Calculations on Ag2InSn [Cmmm] (+2% (010) biaxial strain) with PW91 yield a volume of 22 Å³ per atom.
Calculations on W2MoSi6 [C222] (-1.5% uniaxial deformation along [001], cell otherwise fixed) with DFT-PBE (remark: doubtful: it includes the strain energy of another functional's geometry) yield an energy relative to the unstrained cell of 9.607 meV/atom.
With optB88-vdW, we obtain for Cs2NaInCl6 [Fm-3m] (-1.6% (001) biaxial strain) a volume of 29 Å³ per atom.
Calculations on Hf2CN [R-3m] (+1.5% [0001] uniaxial strain) with DFT-PBEsol yield a volume of 12 Å³ per atom.
With DFT-PBEsol, we obtain for InGaO3 [Cm] ((010) in-plane biaxial strain of -2.4%, no out-of-plane cell relaxation) a calculated smallest direct gap of 1.801 eV. In the lab, unstrained InGaO3 (β-Ga2O3 type, C2/m) shows a band gap of 3.3 eV (approximate).
With SevenNet-l3i5 (machine-learned potential), we obtain for ordered W0.5Mo0.5O3 [Pmm2] (+3.38% [010]/[100] shear strain) an energy relative to the unstrained cell of 3.062 meV/atom and a shear stress of 1.996 GPa.
Calculations on hcp Pd (pressurized to 6 GPa) with DFT-PBEsol yield a density of states within about 0.2 eV of the Fermi level of 2.206 states/eV per atom and a mean Fermi velocity of 2.399 10⁵ m/s.
Calculations on α-quartz SiO2 [P3_221] (pressurized to 6 GPa) with PBE0+D4 yield a calculated band gap of 8.9 eV. In the lab, SiO2 (α-quartz, P3121) at ambient pressure shows a band gap of 8.9 eV.
Calculations on TaNb3VN5 [R3m] (at 4 GPa) with MACE-MPA-0 (machine-learned potential) yield a volume of 10 Å³ per atom.
With DFT-r2SCAN, we obtain for YScO3 [R-3] a calculated smallest direct gap of 5.123 eV.
Calculations on rhombohedral Sb (pressurized to 6 GPa) with PBE+D3 yield a volume of 28 Å³ per atom. Experimentally, Sb (R-3m) at ambient pressure has a volume of 30.21 Å³/atom (299 K, diffraction).
With HSE06@PBE, we obtain for a sheet of NaBiCl4 (+2% biaxial strain in its plane) a calculated smallest direct gap of 3.929 eV.
Calculations on ordered AlSb0.25As0.75 [P-43m] with DFT-r2SCAN yield an elastic constant C44 of 52.66 GPa.
Calculations on TiMoCo4 [F-43m] with DFT-PBE yield a volume of 12 Å³ per atom.
With DFT-PBEsol, we obtain for a 2D form of CrPCl (uniaxial strain of +3% in the sheet plane, transverse to the shortest primitive vector, no Poisson relaxation) a largest spin moment on one atom of 2.169 μB, an energy relative to the unstrained cell of 5.302 meV/atom and a uniaxial stress, positive in tension of 1.645 N/m.
Calculations on bcc Mo with DFT-r2SCAN yield a volume of 16 Å³ per atom. Experiment gives it a volume of 15.57 Å³/atom (diffraction).
With rVV10, we obtain for PbSeO3 [P21/m] (-1.6% biaxial strain in the (001) plane) (remark: without LO-TO splitting) a highest zone-center phonon of 730 cm⁻¹.
Calculations on WNb3Mo2C3 [P3m1] with DFT (LDA) yield a density of states within about 0.2 eV of the Fermi level of 0.377 states/eV per atom.
With DFT-PBEsol, we obtain for chalcopyrite CuInS2 [I-42d] a volume of 21 Å³ per atom. In the lab, CuInS2 (I-42d) shows a volume of 21.04 Å³/atom (diffraction).
With PET-MAD-S 1.6 (machine-learned potential), we obtain for InBP2 [P3m1] a formation energy of 0.1 eV per atom.
Calculations on ordered Cs0.5K0.5GeBr3 [Pm] (-2% [100] uniaxial strain) with DFT-PBEsol (remark: doubtful) yield a hole mass (harmonic mean over directions) of 1.822 m_e.
Calculations on PrV4Mn4Co4 [I4/mmm] with DFT-PBE yield a volume of 13 Å³ per atom.
Calculations on CrTaNb4N6 [P3m1] with DFT-PBE yield a formation energy of -1.0 eV per atom.
Calculations on MoFe2Al [Fm-3m] with DFT-PBE (remark: not the ground state) yield a bulk modulus of 226 GPa.
With HSE06@PBE, we obtain for ordered PbHf0.5Zr0.5O3 [P4/mmm] (pressurized to 8 GPa) a calculated smallest direct gap of 3.510 eV.
Calculations on Ca3HfTiO7 [I4mm] with DFT-r2SCAN yield a formation energy of -3.4 eV per atom.
Calculations on NaAg2 [Fd-3m] (at 2.5 GPa) with DFT-PBEsol yield a volume of 19 Å³ per atom. Experimentally, NaAg2 (Fd-3m) at ambient pressure has a volume of 20.72 Å³/atom (diffraction).
Calculations on ordered Hf0.75Zr0.25O2 [Amm2] (-0.8% (001) biaxial strain) with MACE-MPA-0+D3(BJ) (machine-learned potential) yield a volume of 11 Å³ per atom.
With SevenNet-0 (machine-learned potential), we obtain for Pb3S2Se [P-3m1] (+0.75% [0001] uniaxial strain) (remark: without LO-TO splitting) a highest zone-center phonon of 220 cm⁻¹.
With DFT-PBE, we obtain for stannite-type Cu2HgSiTe4 (+0.75% [110] uniaxial strain) (remark: doubtful) a uniaxial stress, positive in tension of 0.282 GPa.
Calculations on WMoCoB2 [Cmmm] with SevenNet-l3i5 (machine-learned potential) yield a volume of 10 Å³ per atom.
With DFT-PBE, we obtain for LiAg [R-3m] a density of states within about 0.2 eV of the Fermi level of 0.332 states/eV per atom and a mean Fermi velocity of 10.13 10⁵ m/s.